WMoN (space group R3m, no. 160) | DFT-LDA | atomic volume: 11.7 Å^3/atom
gamma-titanium aluminide (space group P4/mmm, no. 123), uniaxially strained by -2.4% along [110] | DFT-LDA | atomic volume: 15.3 Å^3/atom
HfOs (space group Pm-3m) | PET-OMAD-S (machine-learned potential) | atomic volume: 16.8 Å^3/atom; vs experiment: volume = 16.99 Å³/atom (diffraction)
cubic BAs (space group F-43m), -1.5% uniaxial strain along [110] | GFN1-xTB (tight binding) | atomic volume: 12.9 Å^3/atom; vs experiment: unstrained BAs (F-43m): volume = 13.63 Å³/atom (diffraction)
strontium nitride chloride (space group R-3m, no. 166) | DFT (PBEsol) | atomic volume: 22.5 Å^3/atom; vs experiment: volume = 22.81 Å³/atom (diffraction)
α-hafnium | revPBE | atomic volume: 22.9 Å^3/atom; vs experiment: volume = 22.35 Å³/atom (diffraction)
dicalcium nitride (space group R-3m, no. 166), at p = 1 GPa | DFT (PBEsol) | atomic volume: 22.5 Å^3/atom; vs experiment: Ca2N (R-3m) at ambient pressure: volume = 24.02 Å³/atom (298 K, diffraction)
body-centered tetragonal indium, uniaxially strained by +1% along [100] | PET-OMAD-S (machine-learned potential) | atomic volume: 25.6 Å^3/atom; vs experiment: unstrained In (I4/mmm): volume = 26.14 Å³/atom (diffraction)
GeC (space group R-3m), -1.2% biaxial strain in the (0001) plane | GFN1-xTB (tight binding) | atomic volume: 12.7 Å^3/atom
ZnAlInSe4 (space group I-4, no. 82) | PET-OMAD-S (machine-learned potential) | atomic volume: 24.8 Å^3/atom
ordered ZnS0.5Se0.5 (space group P-4m2, no. 115), biaxially strained by +1.5% in the (001) plane | Stillinger-Weber (force field) | atomic volume: 21.8 Å^3/atom
wurtzite aluminum phosphide (space group P63mc, no. 186) | DFT (PBEsol) | atomic volume: 20.4 Å^3/atom
delta′-niobium nitride | DFT-LDA | atomic volume: 10.5 Å^3/atom; vs experiment: volume = 10.55 Å³/atom (diffraction)
ordered Al0.5Ga0.5P (space group P-4m2, no. 115) | DFT (PBEsol) | atomic volume: 20.3 Å^3/atom
fcc copper, biaxially strained by -2.4% in the (001) plane | rVV10 | atomic volume: 12.0 Å^3/atom; vs experiment: unstrained Cu (Fm-3m): volume = 11.81 Å³/atom (diffraction)
fcc calcium (space group Fm-3m, no. 225), biaxially strained by +2% in the (111) plane | DFT (PBEsol) | atomic volume: 41.7 Å^3/atom; vs experiment: unstrained Ca (Fm-3m): volume = 43.34 Å³/atom (diffraction)
ε-titanium hydride | DFT-LDA | atomic volume: 6.8 Å^3/atom; vs experiment: volume = 7.25 Å³/atom (diffraction)
niobium monoselenide (space group Pm-3m, no. 221) | PET-OMat-S (machine-learned potential) | atomic volume: 21.7 Å^3/atom
ordered Ge0.25Si0.75 (space group P3m1, no. 156), uniaxially strained by -1% along [0001] | GFN1-xTB (tight binding) | atomic volume: 22.4 Å^3/atom
PbSb2O6-type strontium metaantimonate | DFT (PBEsol) | atomic volume: 14.6 Å^3/atom; vs experiment: volume = 14.35 Å³/atom (294 K, diffraction)
Al2Sn (space group Fm-3m, no. 225) | DFT (PBE) | atomic volume: 25.1 Å^3/atom
ScYGaN3 (space group P3m1) | PET-MAD-S 1.6 (machine-learned potential) | atomic volume: 11.7 Å^3/atom
TiTaMo2 (space group Fm-3m, no. 225) | PET-MAD-S 1.6 (machine-learned potential) | atomic volume: 16.4 Å^3/atom
lead metaantimonate (space group P-31m, no. 162), at p = 6 GPa | vdW-DF-cx | atomic volume: 14.2 Å^3/atom; vs experiment: PbSb2O6 (P-31m) at ambient pressure: volume = 14.49 Å³/atom (diffraction)